DFT results

Q: What does LDA give for AlB2-type tantalum diboride (biaxially strained by -0.75% in the (0001) plane)?
A: The near-Fermi-level density of states (DOS, window half-width ≈ 0.2 eV) is 0.306 states/eV per atom, the Fermi velocity averaged over the Fermi surface is 9.302 10⁵ m/s, the strain energy E_s is 1.820 meV/atom and the average in-plane stress (tensile positive) is -4.602 GPa.

Q: What does PET-OMat-S (machine-learned potential) give for Ce2RuFeSi2 (P-4m2)?
A: The Hill shear modulus is 32.83 GPa, the E_VRH is 86.24 GPa, the elastic stiffness constant C11 is 158.6 GPa, the elastic stiffness constant C12 is 64.53 GPa, the elastic stiffness constant C13 is 42.74 GPa and the elastic stiffness constant C33 is 101.1 GPa.

Q: What does LDA give for AsSb3 (Cm, monoclinic) (+1% equibiaxial strain in (100), other strain components zero) (remark: doubtful: a control may not isolate what it is meant to, or may not be quite as described)?
A: The near-Fermi-level density of states (DOS, window half-width ≈ 0.2 eV) is 0.185 states/eV per atom, the Fermi velocity averaged over the Fermi surface is 4.952 10⁵ m/s, the strain energy E_s is 3.045 meV/atom and the average in-plane stress (tensile positive) is 0.990 GPa.

Q: What does SevenNet-0+D3(BJ) (machine-learned potential) give for BaMgS2O7 (Ama2, orthorhombic)?
A: The ΔH_f is -1.90 eV per atom.

Task: estimate the r²SCAN result for Hf2ZrMoN4 (P4mm, tetragonal) (external pressure of 2 GPa).
Answer: a 3.171 Å, unit cell dimension c 9.000 Å, calculated density 11.01 g cm⁻³, average distance from each atom to its closest neighbor 2.167 Å, minimum first-shell distance around N 2.073 Å and maximum first-shell bond length around nitrogen 2.438 Å

Q: What does PBE give for Ni3Au (Fm-3m, cubic)?
A: The ΔH_f is 0.16 eV per atom.

Task: estimate the r2SCAN+rVV10 result for hafnium orthosilicate (HfSiO4) (P-6m2, hexagonal) (biaxially strained by -3% in the (0001) plane).
Answer: calculated VBM–CBM gap 4.92 eV
Experimentally, unstrained HfSiO4 (amorphous) has a band gap of 6.0 eV.

Q: What does PBEsol give for CdZnTe2 (P-4m2, tetragonal)?
A: The a is 4.423 Å, the unit cell dimension c is 6.320 Å, the calculated density is 5.815 g cm⁻³ and the average distance from each atom to its closest neighbor is 2.683 Å.

Task: estimate the LDA result for CsRbFe4As4 (Cmmm, orthorhombic).
Answer: net magnetic moment μ 0.33 μB per atom

Q: What does LDA give for Ga2Te3 (Cc)?
A: The calculated smallest valence-to-conduction band gap at the same k-point is 0.584 eV.

Task: estimate the PBE result for a sheet of Sr5SnO6.
Answer: electron effective mass 1.41 m_e

Task: estimate the SevenNet-0 (machine-learned potential) result for ZrTi2 (P6/mmm, hexagonal) (biaxially strained by +1% in the (0001) plane).
Answer: average volume per atom 19.5 A^3/atom

Q: What does PBEsol give for CuCrO2 (C2/m) (+1% biaxial strain in the (001) plane)?
A: The average volume per atom is 10.6 A^3/atom.
When unstrained CuCrO2 (R-3m) is measured, the volume is 10.91 Å³/atom (diffraction).

Q: What does PBEsol give for aluminium tantalate (AlTaO4) (P2/c, monoclinic)?
A: The calculated density is 7.492 g cm⁻³, the average distance from each atom to its closest neighbor is 1.901 Å, the a is 4.528 Å, the b is 5.454 Å, the unit cell dimension c is 4.883 Å and the interaxial angle β in the conventional cell is 91.40 °.
As measured, AlTaO4 (alumotantite, Pbcn) has a density of 7.47 g/cm³.

Task: estimate the PBE result for scandium aluminate (ScAlO3) (C2/m, monoclinic) (remark: doubtful).
Answer: hole effective mass (harmonic mean over directions) 2.313 m_e

Q: What does r²SCAN give for TiCo2Be (Fm-3m) (+2.25% biaxial strain in the (110) plane) (remark: doubtful)?
A: The near-Fermi-level density of states (DOS, window half-width ≈ 0.2 eV) is 0.127 states/eV per atom.

Task: estimate the AM05+U result for inverse spinel ferrosoferric oxide.
Answer: near-Fermi-level density of states (DOS, window half-width ≈ 0.4 eV) 0.692 states/eV per atom, spin polarization near the Fermi level -6.98 % and maximum local spin moment 4.064 Bohr magnetons
Experiment gives it an ordered moment of 3.6 μB (single crystal, for Fe, 298 K, B (octahedral) site, possibly 1.2% Ti, room temperature uncertain).

Q: What does PET-OMat-S+D3(BJ) (machine-learned potential) give for delafossite copper indium oxide (-2% [0001] uniaxial strain)?
A: The average volume per atom is 13.9 A^3/atom.
In experiments on unstrained CuInO2 (R-3m), the volume is 13.60 Å³/atom (diffraction).

Task: estimate the SevenNet-l3i5 (machine-learned potential) result for Sr2SnFeO6 (Fm-3m, cubic).
Answer: average volume per atom 13.1 A^3/atom

Task: estimate the PBE result for Ta7Nb (Im-3m, cubic).
Answer: bulk modulus B_0 192 GPa

Task: estimate the MACE-MPA-0 (machine-learned potential) result for SnTaS2Se2 (P3m1, trigonal) (remark: doubtful: it includes the strain energy of another functional's geometry).
Answer: ΔH_f -0.45 eV per atom

Task: estimate the PBEsol result for GaAlN2 (P3m1, trigonal) (biaxially strained by +2.4% in the (0001) plane).
Answer: a 3.222 Å, unit cell dimension c 10.05 Å, calculated density 4.582 g cm⁻³, average distance from each atom to its closest neighbor 1.928 Å, minimum first-shell distance around Al 1.902 Å and maximum first-shell bond length around aluminum 1.939 Å

Q: What does PBEsol give for Nb3Ru2Al7 (Fmmm) (-1.5% biaxial strain in the (100) plane, other dimensions held)?
A: The calculated VBM–CBM gap is 0.00 eV.

Q: What does MACE-MPA-0 (machine-learned potential) give for NbPt2 (Immm, orthorhombic)?
A: The average volume per atom is 16.3 A^3/atom.
Measurements on it find a volume of 15.60 Å³/atom (diffraction).